Within PET-MAD-S 1.6 (machine-learned potential), BaRa2Ga3Si3H3 [#146] (lattice parameters set to BaRa2Al3Si3H3 values) is found to have a compression modulus of 42 GPa.

SnSi2O6 [#21] was studied in DFT-PBEsol, where its electron effective mass equals 0.62 m_e.

HfTiSnS6 [#148] was studied in PET-OMat-S+D3(BJ) (machine-learned potential), where its average volume per atom equals 20.9 Å³/atom.

Within DD-RSH-CAM, Al4CO4 (aluminum tetraoxycarbide) [#36] (applied [010]–[100] shear of +6.75%) is found to have an onset of the high-absorption region (α ≥ 10/μm) of 7.271 eV, a reflectance R at λ = 589 nm of 6.508 %, an index of refraction at 589 nm of 1.685, an extinction coefficient k at 589 nm of 0.000, an index of refraction at 193 nm of 1.955 and an extinction coefficient k at 193 nm of 0.002. Experimentally, unstrained Al4CO4 (orthorhombic) has a refractive index of 2.01 (at 589 nm, greatest principal value).

In2Al3P5 [#160] ((0001) biaxial strain, ε∥ = +2%, ε⊥ = 0) was studied in TPSS, where its calculated energy gap equals 1.33 eV.

MoSn3S7Te [#156] was studied in PBEsol+DMFT, where its largest screened d-shell local moment in the paramagnetic phase equals 1.013 μ_B, its largest unscreened (instantaneous) d-shell local moment equals 2.090 μ_B and its mass enhancement factor equals 1.569.

C15H15N3O2 [P-1] was studied in HISS, where its calculated energy gap equals 2.22 eV.

Within DFT (LDA), W2Si3C5 [#44] (+3% strain along the [010] axis, no transverse cell relaxation) is found to have a DOS near EF (about ±0.2 eV) of 0.405 states/eV per atom.

Within DFT (r2SCAN), Ge4RuP4 [P1] (-2.25% uniaxial strain along [100]) is found to have an average volume per atom of 17.9 Å³/atom.

Within DFT (r2SCAN), TlVF8 [#38] (uniaxial [001] strain of +2%) is found to have an average volume per atom of 13.4 Å³/atom.

BaZnPb6 [#123] was studied in DFT-PBEsol, where its calculated energy gap equals 0.00 eV.

NaLiGeTeO6 [#146] (lattice parameters set to NaLiTiTeO6 values) was studied in DFT (r2SCAN), where its median of the optical transition energies equals 10.09 eV.

Within DFT (LDA), TaRh [Pm-3m] is found to have an average volume per atom of 15.4 Å³/atom.

Within PET-OMAD-S (machine-learned potential), BaTa7O9 [#123] is found to have a wavenumber of the lowest-lying optical phonon at the Brillouin zone centre (negative if imaginary) of 69.53 cm-1.

Within AM05+SOC, Fe2Co3Ge [P-3m1] is found to have a total magnetic moment per atom of 1.62 Bohr magnetons per atom.

NiCo3 [#129] was studied in DFT-PBEsol, where its total magnetic moment per atom equals 1.36 Bohr magnetons per atom.

Within SevenNet-0 (machine-learned potential), Ni7AuSn8 [#164] is found to have a compression modulus of 100 GPa.

NaHg2GaS4 [#1] was studied in DFT (LDA), where its calculated energy gap equals 0.52 eV.

Within DFT-PBEsol, W3Ir [#223] is found to have a DOS near EF (about ±0.2 eV) of 0.949 states/eV per atom.

Within SevenNet-0 (machine-learned potential), Co3AuIn5Sn3 [#8] is found to have a compression modulus of 85 GPa.

Within DFT-PBEsol, Pb4GeSe4Te [#160] is found to have an E_form of -0.44 eV/atom.

Zr2SnS3Se3 [#156] was studied in TASK, where its calculated energy gap equals 0.89 eV.

FePd3Ag [#63] was studied in DFT-PBEsol, where its average volume per atom equals 14.5 Å³/atom.

Within PET-OMat-S+D3(BJ) (machine-learned potential), AlGeTaO6 [#102] (uniaxial [001] strain of +2%) is found to have an average volume per atom of 10.2 Å³/atom.

Within r²SCAN+rVV10, Ta4MoSSe9 [#160] is found to have an a of 3.413 Å, a c of 96.30 Å, a crystallographic density Dx of 8.013 g/cm³ and a mean nearest-neighbour (NN) spacing of 2.564 Å.

Within PET-OMat-S (machine-learned potential), Ru3Ag2Co7 [#156] is found to have an average volume per atom of 12.9 Å³/atom.

Within DFT (r2SCAN), CsLuCdTe3 [Cmcm] is found to have a calculated energy gap of 1.91 eV.

Within PET-OMat-S (machine-learned potential), Be5Fe [#216] (uniaxial [001] strain of +1.5%) is found to have an average volume per atom of 8.3 Å³/atom.

Within mBEEF, SnGeSeTe [#160] is found to have an E_form of -0.16 eV/atom.

Within hybrid DFT (HSE06), TaSb [#198] is found to have a compression modulus of 162 GPa.

Within HISS, FeSi2 (iron disilicide) [#12] is found to have an average volume per atom of 11.6 Å³/atom. In the lab, FeSi2 (P4/mmm) shows a volume of 12.47 Å³/atom (diffraction).

Within PBEsol+DMFT, RhCo3Ag [R3m] is found to have a largest screened d-shell local moment in the paramagnetic phase of 1.308 μ_B, a largest unscreened (instantaneous) d-shell local moment of 1.792 μ_B and a mass enhancement factor of 3.334.